Simulation summary

Bi2Te3 [R-3m] | HSE06@PBE | theoretical Eg^dir: 0.528 eV; vs measured: smallest direct gap 0.18 eV
LiBC [P63/mmc], (11-20) surface, 4.1 Å slab | PBE0@PBE | theoretical Eg^dir: 1.695 eV
ZrSn3Se8 [P-3m1], isolated sheet, N = 2 layers | LAK | theoretical Eg^dir: 0.898 eV
LaLuO3 [P3m1] | DFT (PBEsol) | theoretical Eg^dir: 4.250 eV; vs measured: LaLuO3 (perovskite, Pnma): optical gap 5.6 eV
Hg2ZnS2Se [P3m1], (11-20) surface, 8.3 Å slab | r2SCAN+D3(BJ)-ATM | theoretical Eg^dir: 1.264 eV
Na3PS4, slab model of the (001) surface, ≈14-Å-thick layer with the outermost S substituted by O, indices in the ordered crystal's lattice basis | HSE06@PBE | theoretical Eg^dir: 3.346 eV
PbSnO2 [I-4m2], isolated sheet, N = 2 layers | hybrid DFT (HSE06) | theoretical Eg^dir: 2.072 eV
SiH [P-3m1] | r2SCAN+rVV10 | theoretical Eg^dir: 2.400 eV
ordered Mg0.5Zn0.5F2 [Cmmm], (100) surface, 13.4 Å slab | HSE06@PBE | theoretical Eg^dir: 6.691 eV
InI [Cmcm], (001) surface, 14.1 Å film | hybrid DFT (HSE06) | theoretical Eg^dir: 2.045 eV
Li2GeO3 [Cmc21] | DFT (PBE) | theoretical Eg^dir: 3.911 eV; vs measured: optical gap 6.0 eV
BiS2 [C2/m], (001) surface, 22.0 Å slab | DFT (PBEsol) | theoretical Eg^dir: 1.181 eV
MoSeTe [P-3m1], sheet, 2 layers | HSE06@PBE | theoretical Eg^dir: 1.863 eV
TiO2, slab model of the (001) surface, thickness ≈ 14 Å | SCAN | theoretical Eg^dir: 3.157 eV
LiPO2H2 [C2/m] | HSE06@PBE | theoretical Eg^dir: 6.804 eV
CsCl-type CsI [Pm-3m] | hybrid DFT (HSE06) | theoretical Eg^dir: 5.115 eV; vs measured: band gap 6.2 eV